DFT (r2SCAN) predicts that Pt3Ge (P63/mmc) has a formation energy per atom of -0.10 eV/atom.
PET-OMat-S (machine-learned potential) predicts that TaP (No. 109) has a formation energy per atom of -0.92 eV/atom.
r2SCAN+D3(BJ) predicts that 2H-NbS₂ (No. 194) has an average volume per atom of 19.1 Å^3/atom.
r2SCAN+rVV10 gives TiRuCu (No. 107) an average volume per atom of 13.7 Å^3/atom.
rMGGAC gives RbLaSe₂ (No. 166) a directional harmonic mean hole mass ⟨1/m_h*⟩⁻¹ of 0.730 mₑ.
DFT (r2SCAN) gives Pd2Ag3 (R-3m) an average volume per atom of 16.2 Å^3/atom.
HSEsol+SOC gives RbRhS₂ (No. 160) a calculated electronic band gap of 2.18 eV.
MACE-MPA-0 (machine-learned potential) predicts that FeNiCo₁₆ (No. 12) has an average volume per atom of 11.0 Å^3/atom.
hybrid DFT (HSE06) predicts that IrAlO₄ (No. 47) (Pmmm ordering, 0% unlike pairs) has a calculated electronic band gap of 0.00 eV.
MN15-L predicts that KYFeCl6 (P312) has a largest atomic spin magnetic moment of 3.713 Bohr magnetons.
DFT (PBEsol) predicts that ordered Cs₀.₂₅Rb₀.₂₅K₀.₅CaP (No. 107) has an average volume per atom of 31.7 Å^3/atom.
vdW-DF-C09 gives Cr₂GaN (No. 160) (AFM stacking of FM (11-20) layers) a net spin moment of 0.00 μB/atom.
DFT (r2SCAN) gives Pd7PbP2 (I4/mmm) (-1.2% biaxial strain in the (001) plane) an out-of-plane strain normal to (001) of 1.226 %.
B3PW91 predicts that Rb₂TlCl₅ (No. 107) has a calculated minimum direct band gap of 3.974 eV and a 50th-percentile optical transition energy of 10.72 eV.
MS1 gives Zn₂AuGaSe₄ (No. 38) a formation energy per atom of -0.42 eV/atom.
When Cu4O3 (I41/amd) is measured, the ordered moment is 0.46 μB (single crystal, for Cu, single-crystal neutron diffraction). DFT (r2SCAN) gives Cu₄O₃ (No. 141) an electronic DOS in a window of about ±0.4 eV centered on the Fermi energy of 0.173 states/eV per atom, an electron spin polarization in an energy window around E_F of -7.75 % and a largest atomic spin magnetic moment of 0.627 Bohr magnetons.
TM gives ScV₂Ga₄ (No. 139) (under an applied pressure of 8 GPa) a calculated electronic band gap of 0.00 eV.
DFT (r2SCAN) gives Ti₂Rh₂Co₂ZnAl (No. 47) an average volume per atom of 13.0 Å^3/atom.
As measured, SiTe2 (phase not stated) has a density of 4.39 g/cm³. DFT (r2SCAN) predicts that SiTe₂ (No. 205) has an a of 6.795 Å, a density of 5.997 g/cm^3, a mean distance to the closest neighbouring atom of 2.789 Å, a d_min(Te–first shell) of 2.789 Å and a longest Te–neighbour distance in the first coordination sphere of 3.349 Å.
AM05 predicts that NbAuGa (No. 194) has an electronic DOS in a window of about ±0.2 eV centered on the Fermi energy of 0.623 states/eV per atom.
PBEsol+DMFT predicts that IrNi5 (P-62m) (+1.5% biaxial strain in the (0001) plane) has a calculated electronic band gap of 0.00 eV.
PET-OMat-S (machine-learned potential) predicts that Mg₂VO₃ (No. 12) (remark: doubtful) has an average volume per atom of 10.1 Å^3/atom.
DFT-LDA gives ordered Sn₀.₈₇₅Si₀.₁₂₅ (No. 115) (remark: doubtful: it includes the strain energy of another functional's geometry) a formation energy per atom of 0.06 eV/atom.
PET-OMat-S (machine-learned potential) gives BaPtAs₂ (No. 63) an average volume per atom of 24.1 Å^3/atom.